Calculated properties

Compound  Space group  System  measured  Method  Remark  Result
monoclinic NaBO2  Cc  -  -  GW (G0W0@r2SCAN)  -  calculated direct band gap 7.269 eV
triclinic ordered MgAg2SiSe2.5S1.5  P1  -  -  DFT (PBEsol)  doubtful  static relative permittivity 9.2
Nb4Cu3  P6/mmm  -  -  r2SCAN meta-GGA  -  lattice constant a 4.944 angstrom; c lattice constant 5.026 angstrom; density ρ 8.777 g/cm³; mean nearest-neighbor separation 2.564 angstrom
monoclinic ordered Hg0.5Zn0.5S0.25Te0.5Se0.25  Pm  -  -  PET-OMAD-S (machine-learned potential)  -  V/N 27.3 Å³ per atom
monoclinic Cd5ZnSe3STe2  Cm  -  -  PET-MAD-S 1.6+D3(BJ) (machine-learned potential)  -  isotropic aggregate VS 1.664 km s⁻¹; elastic-constant Debye temperature TD 182.2 K
orthorhombic ordered In0.5Al0.5As0.5P0.5  P222_1  -  -  r2SCAN meta-GGA  without LO-TO splitting  highest optical phonon frequency at Γ 392 cm⁻¹
orthorhombic La2O3  Pbcn  -  La2O3 (P-3m1): highest zone-centre phonon = 408 cm⁻¹ (single crystal, Raman spectroscopy)  r2SCAN meta-GGA  without LO-TO splitting  highest optical phonon frequency at Γ 512 cm⁻¹
rhombohedral SnBi2Te4  R-3m  -  formation enthalpy = -170.5 kJ/mol (298 K, EMF)  HSE06 hybrid DFT  doubtful: it includes the strain energy of another functional's geometry  E_f -0.26 eV atom⁻¹
Ta2NbRu6Pt3  C2/m  at 6 GPa  -  SevenNet-0 (machine-learned potential)  without LO-TO splitting  highest optical phonon frequency at Γ 201 cm⁻¹
full-Heusler NbFe2Al  -  +1% biaxial strain in the (110) plane  -  DFT (PBEsol)  -  V/N 12.7 Å³ per atom
hexagonal Mn2N  P6_3/mmc  at 4 GPa  -  HISS  -  V/N 8.5 Å³ per atom
orthorhombic Li2TlCl3  Immm  -  -  BEEF-vdW  -  harmonic mean of the directional hole effective masses 1.002 m0
monoclinic Sr3In2As4  C2/m  -  -  PET-OMAD-S (machine-learned potential)  -  V/N 29.7 Å³ per atom
rhombohedral ordered AlP0.5As0.25Sb0.25  R3m  +1.5% biaxial strain in the (0001) plane  -  TASK  -  calculated band-gap energy 1.20 eV
orthorhombic MgPt5  Cmmm  +1.5% uniaxial strain along [100]  -  PET-OMAD-S (machine-learned potential)  -  V/N 15.0 Å³ per atom
La2CuSi  Pmmm  -  -  MACE-MPA-0 (machine-learned potential)  doubtful: it relaxed to a cell whose proportions differ from the given one's by over 8%  frequency of the lowest Γ-point optical mode (negative values denote imaginary frequencies) 48.01 cm⁻¹